formula, space group, case, theory, remark, E_vac − E_F [eV], experiment
TiMo, Cmmm, "(010) surface plane, slab thickness = 14.0 Å", DFT (PBEsol), -, 4.20, -
ordered Ta0.5Nb0.5C, C2/m, "(010) surface plane, slab thickness = 4.7 Å", DFT (PBE), -, 4.06, -
MnP-type molybdenum monoarsenide, -, "(001) surface plane, slab thickness = 6.4 Å", DFT (PBEsol), -, 4.66, -
NbIr3, -, "(111) thin film, roughly 9 angstroms thick", DFT (PBE), -, 5.19, -
molybdenum monocarbide (MoC), -, "(10-10) thin film, thickness ~8 Å, P replacing the outermost C atoms", RPBE, -, 4.83, -
Mo2CSi, Pmn21, "(100) surface, 6.0 Å film", DFT (PBEsol), -, 4.46, -
bcc tantalum, -, "(110) surface plane, slab thickness = 11.6 Å", RPBE, -, 4.83, "work function = 4.8 eV (bcc, single crystal, (110) face, thermionic emission)"
LiFeP, P4/nmm, "(100) surface plane, slab thickness = 9.1 Å", DFT (PBEsol), doubtful, 4.29, -
CaBeTiPb2, P4/nmm, "(100) surface plane, slab thickness = 9.0 Å", r2SCAN meta-GGA, -, 3.46, -
Ni3Al4, C2/m, "(001) surface plane, slab thickness = 9.1 Å", DFT-LDA, -, 4.51, -
nickel monoaluminide (NiAl), R-3m, "(11-20) surface plane, slab thickness = 5.4 Å", DFT-LDA, -, 4.35, "NiAl (CsCl structure (B2), Pm-3m): work function = 4.81 eV ((110) face, photoemission low-energy cutoff)"
L10 PdNi, -, "(110) surface plane, slab thickness = 7.5 Å", DFT (PBEsol), -, 5.09, -
1T-TaS2, P-3m1, "sheet, 1 layer", DFT (PBE), -, 5.05, TaS2 (P-3m1): work function = 5.2 eV
FePtSi2, P21, "(001) surface plane, slab thickness = 14.1 Å", SCAN, doubtful, 5.06, -
PdTa2S3Se3, Cm, "2D form, thickness 1 layer", vdW-DF2, doubtful, 5.69, -
RhPbBi, Ima2, "(010) surface plane, slab thickness = 6.7 Å", revPBE, -, 3.50, -
PdNiSi2, P21, "(100) surface, 9.0 Å film", DFT-LDA, -, 5.05, -
IrPtGe2, Pmn21, "(100) surface plane, slab thickness = 9.1 Å", DFT-LDA, -, 5.08, -
PtNiTe2, P-3m1, "(10-10) surface plane, slab thickness = 3.6 Å", DFT (PBE), doubtful, 4.38, -
AuZnGa, P-62m, "(10-10) surface, 12.5 Å film", DFT (PBEsol), -, 4.67, -
rutile VO2, P42/mnm, "(100) surface, 6.8 Å film", r2SCAN meta-GGA, -, 6.00, VO2 (P21/c): work function = 4.81 eV
TaWS4, Cm, "2D form, thickness 1 layer", PBE+D3(BJ), -, 5.77, -
Ti2CoNiSi2, Pmn21, "(100) surface plane, slab thickness = 5.5 Å", DFT (PBE), -, 4.48, -
La2Ni2Ga3Al, Cmmm, "(100) surface plane, slab thickness = 4.2 Å", r2SCAN meta-GGA, -, 3.45, -